{"compound": "tetragonal Ba₂ZrTiO₆", "space_group": "P4mm", "method": "PBEsol", "volume [Å³ per atom]": 13.8}
{"compound": "2H-gallium arsenide", "system": "(0001) in-plane biaxial strain of +3%", "experiment": "unstrained GaAs (F-43m): volume = 22.59 Å³/atom (diffraction)", "method": "PBE", "volume [Å³ per atom]": 24.9}
{"compound": "η2-AlCu", "experiment": "volume = 14.03 Å³/atom (diffraction)", "method": "PBE", "volume [Å³ per atom]": 14.2}
{"compound": "orthorhombic tin dioxide (SnO₂)", "space_group": "Pna2₁", "experiment": "SnO2 (P42/mnm): volume = 11.92 Å³/atom (diffraction)", "method": "PBE", "volume [Å³ per atom]": 21.3}
{"compound": "orthorhombic HfSnSe₄", "space_group": "Cmmm", "method": "PBE", "volume [Å³ per atom]": 27.7}
{"compound": "silver (Ag)", "system": "pressurized to 6 GPa", "experiment": "Ag (Fm-3m) at ambient pressure: volume = 17.06 Å³/atom (diffraction)", "method": "WC", "volume [Å³ per atom]": 16.1}
{"compound": "hexagonal silicon carbide (SiC)", "space_group": "P6̄m2", "experiment": "SiC (R3m): volume = 10.33 Å³/atom (diffraction)", "method": "PBE", "volume [Å³ per atom]": 9.1}
{"compound": "cubic Ba₂WReO₆", "space_group": "Fm3̄m", "method": "PBEsol", "volume [Å³ per atom]": 13.0}
{"compound": "VGa2", "space_group": "P6422", "method": "PBEsol", "volume [Å³ per atom]": 14.6}
{"compound": "tetragonal LiAgClBr", "space_group": "P4/mmm", "system": "(100) in-plane biaxial strain of +2.4%", "method": "PBE", "volume [Å³ per atom]": 22.4}
{"compound": "trigonal Si₂CGe", "space_group": "P3m1", "method": "r2SCAN", "volume [Å³ per atom]": 15.2}
{"compound": "Ti2TaWN4", "space_group": "P3m1", "system": "-3% biaxial strain in the (0001) plane", "method": "MACE-MPA-0 (machine-learned potential)", "volume [Å³ per atom]": 9.6}
{"compound": "BaNi3Mn4O12", "space_group": "R-3", "method": "PBE+U", "volume [Å³ per atom]": 10.6}
{"compound": "orthorhombic InGaAsSb", "space_group": "Pmm2", "method": "PET-OMat-S (machine-learned potential)", "volume [Å³ per atom]": 29.9}
{"compound": "hexagonal WSnSe₄", "space_group": "P6̄m2", "method": "rev-vdW-DF2", "volume [Å³ per atom]": 23.1}
{"compound": "tetragonal Sc₄YN₅", "space_group": "I4/mmm", "method": "PET-OMAD-S (machine-learned potential)", "volume [Å³ per atom]": 11.8}
{"compound": "stishovite (silica)", "system": "pressurized to 8 GPa", "experiment": "SiO2 (P42/mnm) at ambient pressure: volume = 7.75 Å³/atom (diffraction)", "method": "BKS (force field)", "volume [Å³ per atom]": 7.5}
{"compound": "hexagonal TiMoSe₄", "space_group": "P6̄m2", "system": "pressurized to 6 GPa", "method": "rev-vdW-DF2", "volume [Å³ per atom]": 19.1}
{"compound": "cubic scandium (Sc)", "space_group": "Fm3̄m", "experiment": "volume = 23.41 Å³/atom (diffraction)", "method": "WC", "volume [Å³ per atom]": 23.6}
{"compound": "tetragonal Ga₂AlAs₃", "space_group": "I4̄m2", "method": "PBEsol", "volume [Å³ per atom]": 23.0}
{"compound": "hexagonal CuFe", "space_group": "P6̄m2", "system": "(101̄0) in-plane biaxial strain of -3%", "method": "PBE", "volume [Å³ per atom]": 11.6}
{"compound": "trigonal Al₃PAsSb", "space_group": "P3m1", "method": "PBEsol+D3", "volume [Å³ per atom]": 24.0}
{"compound": "NiAgCu", "space_group": "I4mm", "system": "at 3 GPa", "method": "PET-OMat-S (machine-learned potential)", "volume [Å³ per atom]": 13.1}
{"compound": "tetragonal Zr₂TiSiO₈", "space_group": "I4̄m2", "system": "(001) in-plane biaxial strain of -2%", "method": "rigid-ion Morse (force field)", "volume [Å³ per atom]": 11.3}
{"compound": "tetragonal MnAu₂", "space_group": "I4/mmm", "system": "(001) in-plane biaxial strain of +1.6%", "method": "rSCAN", "volume [Å³ per atom]": 17.0}
{"compound": "trigonal Hf₂Zr₃S₇Se₃", "space_group": "P3m1", "method": "rev-vdW-DF2", "volume [Å³ per atom]": 23.0}
{"compound": "orthorhombic Ta₂Nb₂VN₅", "space_group": "Imm2", "method": "PBEsol", "volume [Å³ per atom]": 10.2}
{"compound": "rhombohedral AuAgO₈Br₂", "space_group": "R3m", "system": "pressurized to 3 GPa", "method": "PBE+D3(BJ)", "volume [Å³ per atom]": 17.7}
{"compound": "cubic sodium oxide (Na₂O)", "space_group": "Pn3̄m", "experiment": "Na2O (Fm-3m): volume = 14.25 Å³/atom (diffraction)", "method": "r2SCAN", "volume [Å³ per atom]": 20.7}
{"compound": "hexagonal MoNbSe₄", "space_group": "P6̄m2", "method": "GFN1-xTB (tight binding)", "volume [Å³ per atom]": 18.8}
{"compound": "tetragonal FeAu₇", "space_group": "I4/mmm", "system": "ε_[110] = +1%, uniaxial", "method": "PET-OMat-S (machine-learned potential)", "volume [Å³ per atom]": 17.4}
{"compound": "hexagonal Ni₇Si₄", "space_group": "P6̄m2", "system": "(0001) in-plane biaxial strain of +0.5%", "method": "MACE-MPA-0 (machine-learned potential)", "volume [Å³ per atom]": 11.7}